Computed values

tetragonal intermetallic Mo$_6$CoMn$_2$Ni$_3$ (P4mm) by PET-OMat-S (machine-learned potential) → formation enthalpy 0.1 eV/atom
WPt2Co (Cmcm) by MS1 → net magnetic moment μ 0.3 μB/atom
trigonal InAl$_5$P$_3$Sb$_3$ (P3m1) by HSE06 (remark: doubtful: it includes the strain energy of another functional's geometry) → formation enthalpy -0.4 eV/atom
wurtzite CdS (P63mc), +4.5% shear strain between [0001] and [11-20] by sX-LDA → calculated electronic band gap 1.7 eV [expt.: unstrained CdS (greenockite, P63mc): band gap = 2.4 eV]
monoclinic FeTa$_2$TeS$_5$ (Cm) by PBEsol+DMFT → largest local d moment surviving at long times in the paramagnet 2.134 μ_B, max. instantaneous d moment 2.410 μ_B
SiBi4Te7 (P-3m1) by LDA (VWN) → calculated direct gap E$_g$,dir 0.485 eV
monoclinic Be$_2$F$_3$I (Cm), +1% uniaxial strain along [010] by HSE06+D3 → atomic volume 20 Å³ per atom
monoclinic HfZr$_2$S$_2$Te$_4$ (Cm), +2.4% biaxial strain in the (001) plane by r2SCAN+D3(BJ) → a-axis lattice constant 20.58 Å, b lattice parameter 3.971 Å, c-axis lattice parameter 6.495 Å, ρ 5.854 g/cm3, ⟨d$_{NN}$⟩ 2.708 Å, minimum distance from Zr to its nearest neighbors 2.551 Å
Fe2PdAlC (P4/mmm) by PBEsol (remark: without LO-TO splitting) → maximum zone-center phonon frequency (no LO-TO splitting) 711 cm⁻¹
rhombohedral cadmium germanide (CdGe$_2$) (R$\bar{3}$m) by PET-OMat-S (machine-learned potential) (remark: without LO-TO splitting) → maximum zone-center phonon frequency (no LO-TO splitting) 197 cm⁻¹
orthorhombic vanadium oxydibromide (Immm), spins ferromagnetic by HSE06+D3(BJ) → calculated electronic band gap 1.1 eV
SrIrPdO6 (P312) by N12 → formation enthalpy -1.0 eV/atom
monoclinic platinum tin selenide (PtSnSe$_3$) (C2/m) by GLLB-SC → hole effective mass (harmonic mean over directions) 0.922 mₑ
monoclinic Ga$_2$Si$_2$O$_7$ (C2/m) by PBEsol+D3(BJ) → calculated direct gap E$_g$,dir 3.710 eV
tetragonal barium nickel fluoride (Ba$_2$NiF$_6$) (I4/mmm) by r²SCAN → formation enthalpy -3.6 eV/atom
hexagonal indium gallium sulfide (InGaS$_3$) (P6$_1$) by HSE06 → calculated direct gap E$_g$,dir 3.249 eV [expt.: band gap = 2.73 eV (imaging spectroscopic ellipsometry)]
cubic strontium niobium oxide (SrNbO$_3$) (Pm$\bar{3}$m), on the lattice of SrRuO3 by r²SCAN → calculated electronic band gap 0.0 eV
monoclinic ordered In$_{0.75}$Ga$_{0.25}$P$_{0.75}$Sb$_{0.25}$ (Cm) by PBEsol → atomic volume 26 Å³ per atom
triclinic C$_{18}$H$_{10}$F$_3$NO$_6$S$_4$ (P$\bar{1}$), at 1 GPa by PET-OMat-S+D3(BJ) (machine-learned potential) (remark: without LO-TO splitting) → maximum zone-center phonon frequency (no LO-TO splitting) 3151 cm⁻¹
Sc3InN4 (Pm-3m), +2% biaxial strain in the (001) plane, other dimensions held by LAK → calculated electronic band gap 1.1 eV
monoclinic titanium tin platinum telluride (Ti$_2$SnPtTe$_8$) (P2/m) by PET-MAD-S 1.6 (machine-learned potential) (remark: doubtful: it includes the strain energy of another functional's geometry) → formation enthalpy -0.5 eV/atom
β-MoB (Cmcm), +0.8% uniaxial strain along [010] by MVS → calculated electronic band gap 0.0 eV [expt.: unstrained MoB (β, Cmcm): band gap = 0 eV (metallic, no gap)]
rhombohedral calcium bismuth iodide (Ca$_2$BiI) (R$\bar{3}$m) by PBEsol → frequency of the lowest Γ-point optical mode (negative values denote imaginary frequencies) 46.28 cm⁻¹
HgMoIr2 (P4/mmm) by TM → calculated electronic band gap 0.0 eV
triclinic C$_6$H$_{14}$N$_4$O$_4$Te$_2$ (P$\bar{1}$) by r2SCAN+D3(BJ)-ATM (remark: doubtful) → electron effective mass 3.44 mₑ
Cd2Hg2ZnSe5 (I-4m2) by B1WC → calculated direct gap E$_g$,dir 0.656 eV
tetragonal Ga$_3$PAs$_2$ (I$\bar{4}$m2) by r²SCAN → C$_{33}$ 123.0 GPa, C$_{44}$ 64.75 GPa, Poisson's ratio ν$_H$ in the Hill approximation 0.224, empirically estimated Vickers hardness 7.720 GPa, longitudinal wave velocity of the polycrystalline aggregate 5.399 km/s, shear sound speed (polycrystalline) 3.219 km/s
CeCuHf2N4 (Cmcm) by PBEsol+SOC → N(E) within ~0.4 eV of E$_F$ 0.882 states/eV per atom, maximum spin magnetic moment on a single atom 0.324 μ_B, maximum absolute local orbital moment 0.348 μ_B
orthorhombic magnesium lanthanum nitride (MgLa$_3$N) (Pmmm) by PBEsol → K$_0$ 43 GPa
tetragonal SFMO (P4/mmm), P4/mmm order with 67% unlike pairs by PBEsol → N(E) within ~0.4 eV of E$_F$ 0.341 states/eV per atom, spin polarisation near the Fermi level -28.18 %, maximum spin magnetic moment on a single atom 3.356 μ_B, E − E(Fm$\bar{3}$m ordering) 27.62 meV/atom
monoclinic nickel molybdenum silicide (NiMo$_2$Si$_2$) (C2/m) by r²SCAN → a-axis lattice constant 9.684 Å, b lattice parameter 3.519 Å, c-axis lattice parameter 8.889 Å, ρ 7.698 g/cm3, ⟨d$_{NN}$⟩ 2.309 Å, lattice angle β of the conventional cell 119.1 °
SiC2N4 (Pn-3m) by PBEsol → C$_{11}$ 105.3 GPa, C$_{12}$ 108.3 GPa, C$_{44}$ -4.90 GPa